Calculated properties

CS2 [P42/mnm] by DFT-LDA => volume 22.5 Å³ per atom
GaBr$_2$I [C2/m] by vdW-DF => formation energy -0.96 eV per atom
BaSr2Ca3 [P4/mmm], +2% biaxial strain in the (100) plane by r2SCAN+D3(BJ) => density of states within about 0.2 eV of the Fermi level 1.477 states/eV per atom, energy relative to the unstrained cell 0.328 meV/atom, mean in-plane stress, positive in tension 0.042 GPa
Ta$_4$CoNi [Cccm] by DFT-LDA (remark: doubtful: it includes the strain energy of another functional's geometry) => energy relative to the Cmme order -3.323 meV/atom
TaIrCo$_4$ [F-43m], +0.75% biaxial strain in the (001) plane by r²SCAN => density of states within about 0.2 eV of the Fermi level 0.903 states/eV per atom, spin polarisation near the Fermi level -57.44 %, largest spin moment on one atom 1.938 μB
CoPt4Ni3Si4 [Pm], +1.5% biaxial strain in the (001) plane by r²SCAN => volume 12.8 Å³ per atom
FeZn$_6$ [Fm-3m], no spin by HSE => density of states within about 0.4 eV of the Fermi level 0.275 states/eV per atom
Sn$_3$CoNi$_{12}$ [P4/mmm] by r²SCAN => net magnetic moment 0.32 μB per atom
Mn2CoGe [F-43m], at 16 GPa by PBEsol+SOC => density of states within about 0.2 eV of the Fermi level 0.825 states/eV per atom, largest spin moment on one atom 2.597 μB, largest orbital moment on one atom, in size 0.025 μB
MoCu3Co2 [P-6m2] by DFT-LDA => density of states within about 0.2 eV of the Fermi level 1.096 states/eV per atom, spin polarisation near the Fermi level -48.13 %, largest spin moment on one atom 1.518 μB, orbital moment of the most magnetic element 0.088 μB
La$_3$Rh$_4$Ge$_4$ [Immm], +3% biaxial strain in the (001) plane by r²SCAN => longest distance from Ge to its first shell of neighbours 2.530 Å, strain normal to the (001) plane -2.837 %
AuNa2AsS4 [Pmn21], on the lattice of AgNa2AsS4 by HSE03 => calculated smallest direct gap 1.770 eV
LTO lanthanum cuprate by r²SCAN => lattice constant a 5.312 Å, lattice constant b 13.12 Å, lattice constant c 5.472 Å, density 7.059 g/cm³, mean distance to the nearest neighbour 2.149 Å, shortest distance from O to its first shell of neighbours 1.911 Å [lab value: a = 5.352, b = 13.157, c = 5.4 Å (diffraction, on the paper's own axes), density = 7.03 g/cm³ (single crystal, annealed in N2)]
cadmium diarsenide [I4$_1$22], +2% biaxial strain in the (110) plane by HSE => calculated smallest direct gap 1.433 eV, median energy of the optical transitions 3.775 eV, energy relative to the unstrained cell 5.813 meV/atom, mean in-plane stress, positive in tension 1.905 GPa
ThCuNO [P4/nmm] by GGA-PBEsol => onset of strong absorption (10 per μm) 2.497 eV, reflectance at 589 nm 30.52 %, refractive index at 589 nm 3.446, extinction coefficient at 589 nm 0.270, refractive index at 193 nm 2.184, extinction coefficient at 193 nm 2.093
TiCoPtZn [F-43m] by HSEsol (remark: not the ground state) => calculated band gap 0.00 eV